Calculations on NbZrN2 (space group P-6m2) with PBEsol (remark: doubtful) yield a mean Fermi velocity of 4.325 10⁵ m/s.
With PBEsol, we obtain for TiNbN₂ (space group P4/mmm) (under biaxial strain of +0.8% in the (110) plane) (remark: doubtful) a mean Fermi velocity of 7.542 10⁵ m/s.
With LDA, we obtain for osmium trioxide (space group Pm3̄m) a mean Fermi velocity of 7.468 10⁵ m/s, a shear modulus (Hill average) of 130.7 GPa, a Young's modulus (Hill average) of 337.6 GPa, an elastic constant C11 of 672.3 GPa, an elastic constant C12 of 68.56 GPa and an elastic constant C44 of 68.70 GPa.
Calculations on La3Sc (space group Imm2) (+2.4% uniaxial strain along [010]) with PBEsol yield a mean Fermi velocity of 2.148 10⁵ m/s, an energy relative to the unstrained cell of 2.398 meV/atom and a uniaxial stress, positive in tension of 1.136 GPa.
With PBEsol, we obtain for HfZrN₂ (space group P4/mmm) (remark: doubtful) a mean Fermi velocity of 10.53 10⁵ m/s.
Calculations on rock-salt tin arsenide (+2.4% shear, axes [110] and [001]) with PBEsol yield a mean Fermi velocity of 14.32 10⁵ m/s.
With rev-vdW-DF2, we obtain for nickel chloride (space group Fm3̄m) (at 3 GPa) a mean Fermi velocity of 1.774 10⁵ m/s, a largest spin moment on one atom of 1.353 μB and an enthalpy relative to the R-3m structure of 533.4 meV/atom. In experiments on NiCl2 (R-3m) at ambient pressure, the ordered moment is 2.11 μB (for Ni).
With rSCAN, we obtain for GdPtSn₂ (space group P4/mmm) (remark: doubtful) a mean Fermi velocity of 6.555 10⁵ m/s.